First-principles data

SiO₂ (P6₄22, #181), under uniaxial strain of +3% in the [11̄00] direction
functional: non-SCC DFTB (tight binding)
E_strain: 4.575 meV atom⁻¹
uniaxial stress (tension positive): 3.862 GPa

TaNb₂W₃ (P1, #1)
functional: PET-OMat-S (machine-learned potential)
cell volume per atom: 17.1 Å^3/atom

ordered GaAs₀.₂Sb₀.₈ (P4/mmm, #123)
functional: optB86b-vdW
density of states within about 0.2 eV of the Fermi energy: 0.492 states/eV per atom

GeSb₂Se₄, two-dimensional (2D) nanosheet
functional: rev-vdW-DF2
remark: doubtful
VBM depth below vacuum: 5.03 eV

AlGa3N4 (Pm-3m)
functional: GFN1-xTB (tight binding)
G_Hill: 67.21 GPa
Hill-averaged Young's modulus: 168.8 GPa
elastic stiffness coefficient c11: 211.0 GPa
elastic stiffness coefficient c12: 66.95 GPa
elastic stiffness coefficient c44: 64.17 GPa
Poisson's ratio (Hill): 0.255

rock-salt TlCl (Fm3̄m, #225)
functional: GW (G0W0@LDA)
calculated minimum direct band gap: 3.794 eV
experimental value: TlCl (CsCl structure, Pm-3m): smallest direct gap 3.41 eV (4.2 K, X6+ to X6-)

HfTiRuN₃ (P3m1, #156)
functional: PBE
cell volume per atom: 10.4 Å^3/atom

Sr₂CoTeO₆ (I4/m, #87)
functional: PBEsol
net magnetic moment μ: 0.30 μB/atom

Ba₃FeN₃ (P6₃/m, #176)
functional: PBEsol
calculated VBM–CBM gap: 0.00 eV

NbSiCSn (Cm, #8), under 0.5 GPa
functional: PBEsol
density: 6.547 g cm⁻³
average distance from each atom to its closest neighbor: 2.160 Å
mean first-shell distance ⟨R⟩ for the Nb site: 2.839 Å

ordered ZnS₀.₅Te₀.₅ (R3m, #160)
functional: PBE
bulk modulus K: 53 GPa

Ge₃C (P4̄m2, #115)
functional: LDA
cell volume per atom: 16.8 Å^3/atom

SnGa₄Se₇ (Pc, #7), under uniaxial strain of -0.5% in the [001] direction
functional: HSE06@PBE
calculated VBM–CBM gap: 2.45 eV
experimental value: unstrained SnGa4Se7 (monoclinic, Pc): band gap 2.55 eV (single crystal)

FePt₂Ni (Pmmm, #47), under uniaxial strain of -2.4% in the [001] direction
functional: PBEsol
longest Fe bond length in the first coordination shell: 2.678 Å
mean transverse strain ε_trans: 0.715 %

TiH2 (I4/mmm), on the lattice of ZrH2
functional: SevenNet-l3i5 (machine-learned potential)
elastic stiffness coefficient c44: 31.69 GPa
Poisson's ratio (Hill): 0.270
polycrystalline longitudinal sound velocity: 5.762 km s⁻¹
shear sound speed (polycrystalline): 3.236 km s⁻¹
θ_D from elastic constants: 509.8 K

W₂N (P3̄1m, #162), (0001)-plane biaxial strain: -1%
functional: PBE
unit-cell edge length a: 5.129 Å
cell parameter along the c axis: 4.898 Å
density: 17.04 g cm⁻³
average distance from each atom to its closest neighbor: 2.080 Å
d_min(W–first shell): 2.067 Å
longest W bond length in the first coordination shell: 2.125 Å
experimental value: unstrained W2N (cubic, Fm-3m): density 17.7 g/cm³

A15 Mo₃Si (Pm3̄n, #223)
functional: LAK
calculated VBM–CBM gap: 0.00 eV
experimental value: band gap 0 eV (a metal, no gap)

LiBiS₃ (R3̄c, #167)
functional: PBEsol
remark: doubtful: it relaxed to a cell whose proportions differ from the given one's by over 8%
heat of formation: -0.23 eV/atom

rock-salt MgSe (Fm3̄m, #225)
functional: GLLB-SC
effective mass of electrons: 0.33 m0

L10 AuCu, (001)-plane biaxial strain: -1%
functional: PBE
remark: doubtful: the k-mesh, or the interpolation on it, may be too coarse
E_strain: 0.919 meV atom⁻¹
average of the two in-plane principal stresses (tension taken as positive): -0.839 GPa

Ge3Si (P-4m2), +0.75% uniaxial strain along [100]
functional: PBE
E_strain: 0.503 meV atom⁻¹
uniaxial stress (tension positive): 0.936 GPa

ordered Mo₀.₅W₀.₅S₂ (P6̄m2, #187), (0001)-plane biaxial strain: +2%
functional: LDA
softest optical mode frequency at q = 0 (negative if unstable): 31.02 1/cm

cubic Ba2BiTaO6 (Fm-3m)
functional: BLYP
heat of formation: -2.73 eV/atom

Si (C2/m), -0.8% biaxial strain in the (001) plane
functional: PBE
calculated minimum direct band gap: 0.625 eV
experimental value: unstrained Si (phase not stated): smallest direct gap 3.4 eV (4.2 K, at Γ point)

ordered In₀.₂Ga₀.₆Al₀.₂P (R3m, #160)
functional: LDA
reciprocal of the direction-averaged inverse hole effective mass: 0.244 m0

Hf₂ZrCr₂N₅ (R3m, #160), under biaxial strain of +1.5% in the (0001) plane, other dimensions fixed
functional: TPSS
net magnetic moment μ: 0.48 μB/atom

Mg₃P₂ (P3̄m1, #164)
functional: PBEsol
heat of formation: -0.65 eV/atom
experimental value: Mg3P2 (Ia-3): formation enthalpy -464 kJ/mol (298 K)

WZr7N8 (P-3m1)
functional: MS2
density of states within about 0.4 eV of the Fermi energy: 0.437 states/eV per atom

CaCd₂As₂ (P3̄m1, #164)
functional: PBE
cell volume per atom: 24.8 Å^3/atom
experimental value: volume 23.99 Å³/atom (diffraction)

TiNbMoSi6 (P2)
functional: PET-OMAD-S (machine-learned potential)
bulk modulus K: 164 GPa

theta-Al₂O₃, (001)-plane biaxial strain: -2%
functional: PET-MAD-S 1.6 (machine-learned potential)
E_strain: 9.965 meV atom⁻¹
average of the two in-plane principal stresses (tension taken as positive): -8.684 GPa

MnCdSeTe (P3m1)
functional: revTPSS
calculated VBM–CBM gap: 0.00 eV